Calculated properties

cubic ZnTe (space group #216)
functional: PBEsol on HSE06 bands+SOC
mean mobility of electrons over crystal directions at 300 K: 1232 cm² V⁻¹ s⁻¹
electron mobility along the stress direction at 300 K: 1232 cm² V⁻¹ s⁻¹
average electron mobility perpendicular to the stress at 300 K: 1232 cm² V⁻¹ s⁻¹
orientation-averaged mobility of holes at 300 K: 144.1 cm² V⁻¹ s⁻¹
μp (∥ stress, 300 K): 144.1 cm² V⁻¹ s⁻¹
μp (⊥ stress, avg., 300 K): 144.1 cm² V⁻¹ s⁻¹
lab value: electron mobility 340 cm²/(V s) (sphalerite, 298 K), hole mobility 100 cm²/(V s) (298 K)

L12-ordered PtFe3, biaxial ε∥ = -1.5%, (111) plane
functional: DFT-LDA
remark: doubtful
average volume per atom: 10.7 Å3/atom
lab value: unstrained PtFe3 (Pm-3m): volume 12.97 Å³/atom (diffraction)

tetragonal VNb3Ta4 (space group #123)
functional: r2SCAN+rVV10
DOS near EF (about ±0.2 eV): 1.433 states/eV per atom

rhombohedral VZrTiSe6 (space group #146)
functional: DFT-LDA
DOS near EF (about ±0.2 eV): 0.566 states/eV per atom
spin polarization around the Fermi energy: 67.39 %
largest local magnetic moment (spin contribution): 1.028 μ_B

tetragonal Al4P3As (space group #115), biaxial ε∥ = +1%, (001) plane
functional: PBEsol on HSE06 bands+SOC
average in-plane electron mobility at 300 K (strain plane): 574.8 cm² V⁻¹ s⁻¹

ZnSnSb2 (space group I-42d)
functional: HISS
average volume per atom: 31.1 Å3/atom

orthorhombic CuMgRbSe2 (space group #67)
functional: rev-vdW-DF2
electron effective mass m*: 0.34 m0

L12 Pt3In (space group Pm-3m)
functional: DFT-LDA
lowest zone-center optical phonon frequency (negative if imaginary): 108.0 cm⁻¹